Calculated properties

CaCu₆Ge₂ (No. 12) | DFT-r2SCAN | volume: 15.6 Å³ per atom
Nb₂Cr₂C₃ (No. 12) | DFT-r2SCAN | volume: 11.1 Å³ per atom
Hf₃Rh (No. 121) | DFT-PBEsol | volume: 19.4 Å³ per atom
Ni₃Si (No. 223) | DFT-r2SCAN | volume: 10.7 Å³ per atom
Bi₄Te (No. 164) | HSE06+D3 | volume: 32.8 Å³ per atom
Ni₄AlGe₃ (No. 146) | DFT-r2SCAN | volume: 12.4 Å³ per atom
MnCoGa₂ (No. 123) | DFT-r2SCAN | volume: 12.8 Å³ per atom; vs expt.: MnCoGa2 (Fm-3m): volume 12.47 Å³/atom (diffraction)
NiAs-type IrSb | DFT-PBEsol | volume: 19.3 Å³ per atom